Simulation summary

Compound; Symmetry; Case; Functional; Remark; Result; lab value
MnCoNi2; Pmmm; +1.5% uniaxial strain along [010], other dimensions held; DFT (PBE); -; "mean distance to the nearest neighbour 2.486 Å; shortest distance from Co to its first shell of neighbours 2.525 Å; longest distance from Co to its first shell of neighbours 2.556 Å"; -
HfSn3S8; -; sheet; DFT (r2SCAN); -; "mean distance to the nearest neighbour 2.560 Å; height between the outermost atoms 2.947 Å; lattice constant a 3.657 Å; lattice constant b 12.74 Å; mean distance from the Hf site to its 6 nearest neighbours 2.557 Å"; -
Ta5MoC6; C2/m; +3.6% shear strain between [010] and [001]; DFT (PBEsol); -; "mean distance to the nearest neighbour 2.187 Å; shortest distance from Mo to its first shell of neighbours 2.184 Å; longest distance from Mo to its first shell of neighbours 2.236 Å"; -
Ti3FeSi4; R3; on the lattice of Mn3FeSi4; DFT (PBE); -; "mean distance to the nearest neighbour 2.311 Å; mean distance from the Ti site to its 13 nearest neighbours 2.581 Å"; -
orthorhombic tridymite (silicon(IV) oxide); C2221; +1.5% biaxial strain in the (001) plane, other dimensions held; DFT (PBEsol); -; "mean distance to the nearest neighbour 1.615 Å; shortest distance from Si to its first shell of neighbours 1.610 Å; longest distance from Si to its first shell of neighbours 1.621 Å"; -
VMoSe2Te2; P3m1; on the lattice of TaMoSe2Te2; PBE+D3(BJ); -; "mean distance to the nearest neighbour 2.587 Å; mean distance from the V site to its 6 nearest neighbours 2.599 Å"; -
SiGe; Ama2; +4.5% shear strain between [001] and [010]; DFT (PBE); -; "mean distance to the nearest neighbour 2.399 Å; shortest distance from Si to its first shell of neighbours 2.359 Å; longest distance from Si to its first shell of neighbours 2.483 Å"; -
HfZrGe2O8; I-4; +3% biaxial strain in the (001) plane, other dimensions held; DFT (PBE); -; "mean distance to the nearest neighbour 1.888 Å; shortest distance from Hf to its first shell of neighbours 2.190 Å; longest distance from Hf to its first shell of neighbours 2.305 Å"; -
Be4HfTi3Si4; P2/m; +1.5% shear strain between [010] and [001]; DFT (PBEsol); -; "mean distance to the nearest neighbour 2.291 Å; shortest distance from Si to its first shell of neighbours 2.096 Å; longest distance from Si to its first shell of neighbours 2.138 Å"; -
ScInN2; C2/m; -2.25% biaxial strain in the (001) plane, other dimensions held; DFT (PBEsol); -; "mean distance to the nearest neighbour 2.211 Å; shortest distance from Sc to its first shell of neighbours 2.181 Å; longest distance from Sc to its first shell of neighbours 2.268 Å"; -
Hf2TiNbN4; Pmmm; +2% biaxial strain in the (100) plane, other dimensions held; DFT (PBEsol); -; "mean distance to the nearest neighbour 2.208 Å; shortest distance from N to its first shell of neighbours 2.174 Å; longest distance from N to its first shell of neighbours 2.278 Å"; -
BaCaHf2O6; Pm; +2.25% uniaxial strain along [010], other dimensions held; DFT (PBEsol); -; "mean distance to the nearest neighbour 2.157 Å; shortest distance from Ba to its first shell of neighbours 2.829 Å; longest distance from Ba to its first shell of neighbours 3.092 Å"; -
silver thioaluminate (AgAlS2); I-42d; on the lattice of AgAlSe2; DFT (PBE); -; "mean distance to the nearest neighbour 2.461 Å; mean distance from the S site to its 4 nearest neighbours 2.559 Å"; -
CuAu-ordered Ga2AsSb; -; on the lattice of Al2AsSb; DFT (PBEsol); -; "mean distance to the nearest neighbour 2.538 Å; mean distance from the Ga site to its 4 nearest neighbours 2.568 Å"; -
Zn2SeTe; R3m; +2% uniaxial strain along [0001], other dimensions held; DFT (PBEsol); -; "mean distance to the nearest neighbour 2.509 Å; shortest distance from Se to its first shell of neighbours 2.463 Å; longest distance from Se to its first shell of neighbours 2.515 Å"; -
HfNb2CN2; P3m1; +3% biaxial strain in the (0001) plane, other dimensions held; DFT (LDA); -; "mean distance to the nearest neighbour 2.241 Å; shortest distance from C to its first shell of neighbours 2.248 Å; longest distance from C to its first shell of neighbours 2.279 Å"; -
NiCu6Al; R-3m; on the lattice of PtCu6Al; DFT (LDA); -; "mean distance to the nearest neighbour 2.463 Å; mean distance from the Ni site to its 14 nearest neighbours 2.639 Å"; -
VN; P63mc; +1.5% biaxial strain in the (0001) plane, other dimensions held; DFT (PBE); -; "mean distance to the nearest neighbour 1.881 Å; shortest distance from V to its first shell of neighbours 1.881 Å; longest distance from V to its first shell of neighbours 1.958 Å"; -
TaSiC2; P63mc; +4.5% uniaxial strain along [1-100], other dimensions held; DFT (PBE); -; "mean distance to the nearest neighbour 1.991 Å; shortest distance from Si to its first shell of neighbours 1.963 Å; longest distance from Si to its first shell of neighbours 2.015 Å"; -
β-Zr2N2S; -; -; DFT (PBE); doubtful; "mean distance to the nearest neighbour 2.273 Å; lattice constant c 12.85 Å; mean distance from the Zr site to its 4 nearest neighbours 2.148 Å"; a = 3.611, c = 12.818 Å (diffraction)
NiAs-type iron monosulfide; -; on the lattice of FeSe; DFT (PBE); -; "mean distance to the nearest neighbour 2.529 Å; mean distance from the S site to its 6 nearest neighbours 2.546 Å"; -
Y2Ni3AsCl; R3m; on the lattice of Y2Ni3PCl; DFT (PBE); -; "mean distance to the nearest neighbour 2.460 Å; mean distance from the As site to its 3 nearest neighbours 2.331 Å"; -
Sr4GeBr4; P-43m; on the lattice of Ca4GeBr4; DFT (PBEsol); -; "mean distance to the nearest neighbour 2.913 Å; mean distance from the Sr site to its 5 nearest neighbours 2.947 Å"; -
Hf4SeS3Te4; -; sheet, -2% biaxial strain in its plane; DFT (PBEsol); -; "mean distance to the nearest neighbour 2.634 Å; height between the outermost atoms 3.480 Å; shortest distance from Hf to its first shell of neighbours 2.499 Å; longest distance from Hf to its first shell of neighbours 2.872 Å"; -
TiV2NbSi8; Pmm2; +2% biaxial strain in the (001) plane, other dimensions held; DFT (r2SCAN); -; "mean distance to the nearest neighbour 2.513 Å; shortest distance from Si to its first shell of neighbours 2.405 Å; longest distance from Si to its first shell of neighbours 3.035 Å"; -
antiperovskite Cr3GaN; -; -3.6% biaxial strain in the (001) plane, other dimensions held; DFT (PBE); -; "mean distance to the nearest neighbour 2.008 Å; shortest distance from Ga to its first shell of neighbours 2.605 Å; longest distance from Ga to its first shell of neighbours 2.654 Å"; -
BaMn2Bi2; I4/mmm; +3.6% biaxial strain in the (100) plane, other dimensions held; DFT (PBEsol); -; "mean distance to the nearest neighbour 2.977 Å; shortest distance from Mn to its first shell of neighbours 2.789 Å; longest distance from Mn to its first shell of neighbours 3.160 Å"; -
Co2Al5; P63/mmc; +3% biaxial strain in the (0001) plane, other dimensions held; DFT (r2SCAN); -; "mean distance to the nearest neighbour 2.422 Å; shortest distance from Co to its first shell of neighbours 2.376 Å; longest distance from Co to its first shell of neighbours 3.016 Å"; -
Ti3Ir3GeSi2; P-62m; on the lattice of Ti3Co3GeSi2; DFT (LDA); -; "mean distance to the nearest neighbour 2.357 Å; mean distance from the Ir site to its 12 nearest neighbours 2.612 Å"; -
MnFe3; P4/mmm; +2% biaxial strain in the (110) plane, other dimensions held; DFT (PBE); -; "mean distance to the nearest neighbour 2.483 Å; shortest distance from Fe to its first shell of neighbours 2.483 Å; longest distance from Fe to its first shell of neighbours 2.483 Å"; -
InS; R3m; on the lattice of InSe; PBE+D3(BJ); -; "mean distance to the nearest neighbour 2.580 Å; mean distance from the S site to its 3 nearest neighbours 2.580 Å"; -
HgZnTe2; R-3m; on the lattice of PbZnTe2; DFT (r2SCAN); -; "mean distance to the nearest neighbour 3.011 Å; mean distance from the Hg site to its 6 nearest neighbours 3.187 Å"; -